Computed values

Q: What does PBEsol give for KO3Br [R3m] (+4.5% shear deformation between [0001] and [11-20])?
A: The hole mass (harmonic mean over directions) is 1.373 m_e, the energy relative to the unstrained cell is 1.751 meV/atom and the shear stress is 0.720 GPa.

Q: What does PBE give for lithium hexafluorotitanate (Li2TiF6) [P42/mnm]?
A: The shear modulus (Hill average) is 27.23 GPa, the Young's modulus (Hill average) is 68.59 GPa, the elastic constant C11 is 81.01 GPa, the elastic constant C12 is 39.33 GPa and the elastic constant C13 is 23.65 GPa.

Task: estimate the r²SCAN+rVV10+SOC result for SnHgSeTe [R3m].
Answer: density of states within about 0.2 eV of the Fermi level 0.408 states/eV per atom and mean Fermi velocity 6.786 10⁵ m/s

Q: What does vdW-DF give for Zn2GeSiN4 [Pc]?
A: The hole mass (harmonic mean over directions) is 1.091 m_e.

Task: estimate the r2SCAN result for strontium iron tin oxide (Sr2FeSn2O7) [P-421m].
Answer: largest spin moment on one atom 3.760 μB

When unstrained Nb2O5 (orthorhombic T-phase, Pbam) is measured, the band gap is 3.42 eV (powder, UV-vis spectroscopy).
Task: estimate the HSE06@PBE result for ζ-niobium pentoxide (+2% [010] uniaxial strain).
Answer: calculated smallest direct gap 4.628 eV

Task: estimate the SevenNet-l3i5 (machine-learned potential) result for hexagonal MnCoGe [P63/mmc] (biaxial ε_∥ = +0.8%, (0001) plane).
Answer: energy relative to the unstrained cell 1.733 meV/atom and mean in-plane stress, positive in tension 2.749 GPa

Q: What does MACE-MPA-0 (machine-learned potential) give for magnesium cadmium zinc selenide (Mg6CdZnSe8) [Cmmm]?
A: The formation energy is -1.04 eV per atom.

Q: What does LDA give for hafnium zirconium selenide (HfZr3Se8) [P-4m2] (at a pressure of 2 GPa)?
A: The change in volume is -2.062 %.

Experimentally, Be (P63/mmc) has a volume of 8.11 Å³/atom (diffraction).
Task: estimate the MACE-MPA-0 (machine-learned potential) result for beryllium (Be) [P63/mmc].
Answer: volume 7.8 Å³ per atom

Task: estimate the PBEsol result for AuZn2 intermetallic [I4/mmm].
Answer: lowest optical phonon at the zone centre (negative if imaginary) 115.0 cm⁻¹

Q: What does r2SCAN give for MgSnN2 [P3m1]?
A: The lowest optical phonon at the zone centre (negative if imaginary) is 134.3 cm⁻¹.

Measurements on TaN (P6/mmm) find a volume of 11.31 Å³/atom (diffraction).
Task: estimate the AM05 result for δ-tantalum nitride.
Answer: volume 10.4 Å³ per atom

Task: estimate the PET-OMAD-S (machine-learned potential) result for cubic RbBiO3 (with the lattice vectors of CsBiO3).
Answer: lowest optical phonon at the zone centre (negative if imaginary) 96.71 cm⁻¹

Q: What does PBEsol give for bismuth antimonate (BiSbO4) [Cmmm] (biaxial ε_∥ = +1.6%, (001) plane)?
A: The lowest optical phonon at the zone centre (negative if imaginary) is 91.86 cm⁻¹, the mean electronic relative permittivity is 6.486 and the long-wavelength refractive index (mean over directions) is 2.547.

Q: What does PET-OMat-S (machine-learned potential) give for L10 FeNi [P4/mmm] (-3% uniaxial strain along [110])?
A: The lowest optical phonon at the zone centre (negative if imaginary) is 192.2 cm⁻¹.

Q: What does LDA give for indium gallium phosphide (In2GaP3) [I-4m2] (remark: without LO-TO splitting)?
A: The highest zone-center phonon frequency is 349 cm⁻¹.

Measurements on YTaO4 (P2/c) find a volume of 12.25 Å³/atom (diffraction).
Task: estimate the PBEsol result for yttrium tantalate (YTaO4) [P21].
Answer: volume 11.7 Å³ per atom

Q: What does PBE give for Ti3AlB [Pm-3m] (on the lattice of Ti3AlC)?
A: The density of states within about 0.2 eV of the Fermi level is 0.569 states/eV per atom.

Task: estimate the PBEsol result for lithium calcium silicide (Li2CaSi) [Pm-3m].
Answer: calculated band gap 0.00 eV

Experiment gives PbS (Fm-3m) at ambient pressure a volume of 25.86 Å³/atom (120 K, diffraction).
Q: What does PBE give for rock salt lead sulfide (at a pressure of 4 GPa)?
A: The volume is 25.3 Å³ per atom.

Q: What does MACE-MPA-0 (machine-learned potential) give for hafnium zirconium sulfide (HfZr2S6) [Immm]?
A: The lowest optical phonon at the zone centre (negative if imaginary) is 11.37 cm⁻¹.

Q: What does PBE give for Si5C4Ge [I-4] (biaxial ε_∥ = +1%, (001) plane)?
A: The strain normal to the (001) plane is -0.662 %.

Q: What does r2SCAN give for BaMnOF4 [Fdd2]?
A: The net magnetic moment is 0.43 μB per atom.

Q: What does revPBE give for Cd3B2Si3C2 [P-6m2]?
A: The calculated band gap is 0.00 eV.

Task: estimate the MACE-MPA-0 (machine-learned potential) result for tin dioxide (SnO2) [P3221].
Answer: energy relative to the Fd-3m structure -125.0 meV/atom

In experiments on unstrained K3TaO8 (I-42m), the highest zone-centre phonon is 833 cm⁻¹ (powder, room-temperature Raman).
Q: What does r²SCAN+D3(BJ)-ATM give for K3TaO8 [I-42m] (-0.75% biaxial strain in the (001) plane) (remark: without LO-TO splitting)?
A: The highest zone-center phonon frequency is 906 cm⁻¹.

Task: estimate the PBEsol result for spinel lithium molybdate.
Answer: bulk modulus 72 GPa

Task: estimate the PBE0 result for barium tin hafnium oxide (BaSnHf2O6) [P4/mmm].
Answer: calculated band gap 4.96 eV

Q: What does MACE-MPA-0 (machine-learned potential) give for ruthenium bismuth iron oxide (RuBiFe2O6) [R3]?
A: The lowest optical phonon at the zone centre (negative if imaginary) is 101.2 cm⁻¹.

Task: estimate the r2SCAN result for cerium hafnium silicide (CeHf3Si4) [Pm] (-0.5% [100] uniaxial strain).
Answer: volume 18.3 Å³ per atom

Q: What does PBEsol give for CoNi4Pd5 intermetallic [P-6m2]?
A: The density is 10.76 g/cm³, the mean distance to the nearest neighbour is 2.588 Å, the lattice constant a is 2.653 Å and the mean distance from the Pd site to its 12 nearest neighbours is 2.623 Å.